[DFT-PBEsol] In2OTe2 (space group I41md): volume = 38.9 Å³/atom
[MS-PBEl] InMoHf₂ (space group Cmmm): volume = 19.8 Å³/atom
[DFT (LDA)] half-Heusler PdTiGe: volume = 16.5 Å³/atom; vs experiment: PdTiGe (P-62m): volume = 15.52 Å³/atom (293 K, diffraction)
[r²SCAN-L] CoPtCu (space group P4/nmm): volume = 12.9 Å³/atom